Calculated properties

With HSE06, we obtain for BaCuTeF (space group P4/nmm) (on the r2SCAN structure) a theoretical band-gap energy of 1.94 eV. Measurements on BaCuTeF (P4/nmm) find a band gap of 2.3 eV (P4/nmm, 298 K, bulk). Calculations on Ir₂S₃ (space group Pbcn, orthorhombic) with r2SCAN-L yield a theoretical band-gap energy of 0.90 eV. Calculations on Ba6Al4(B6O13)(B6O14)(BO3)2 (space group P-1) (on the r2SCAN structure) with DD-r2SCANH with spin-orbit coupling yield a theoretical band-gap energy of 8.36 eV. With GLLB-SC, we obtain for CsCdInTe₃ (space group C2/c, monoclinic) (geometry from r2SCAN plus rVV10 nonlocal correlation) a theoretical band-gap energy of 2.43 eV. Experimentally, it has a band gap of 1.78 eV (monoclinic). Calculations on Ba2YGaTe5 (space group Cmc21) (on the r2SCAN+rVV10 structure) with HSE06 yield a theoretical band-gap energy of 1.06 eV. In the lab, it shows a band gap of 1.08 eV (powder, diffuse reflectance). With HSE06, we obtain for Cs₂SnP₂Se₆ (space group P2₁/c, monoclinic) a theoretical band-gap energy of 2.82 eV. When it is measured, the band gap is 2.06 eV (monoclinic). Calculations on antifluorite Mg2Ge (space group Fm-3m) (on the r2SCAN structure) with DD-RSH-CAM with spin-orbit coupling yield a theoretical band-gap energy of 0.42 eV. As measured, it has a band gap of 0.74 eV (extrapolated to 0 K). With LC-ωPBE, we obtain for Cs2Ba3(P2O7)2 (space group P212121) (on the r2SCAN structure) a theoretical band-gap energy of 12.14 eV. With HSE06, we obtain for K₂Sn₂S₅ (space group C2/c, monoclinic) a theoretical band-gap energy of 2.46 eV. When K2Sn2S5 (C2/c) is measured, the band gap is 2.36 eV (monoclinic). Calculations on rocksalt VO (structure optimized with r2SCAN+U) with G0W0@r2SCAN with spin-orbit coupling yield a theoretical band-gap energy of 2.34 eV. Calculations on Na₂Ti₂As₂O (space group I4/mmm, tetragonal) with PBE0 yield a theoretical band-gap energy of 0.96 eV. Calculations on Rb₂CuCl₄ (space group Cmce, orthorhombic) with r2SCAN+U+rVV10 yield a theoretical band-gap energy of 1.18 eV.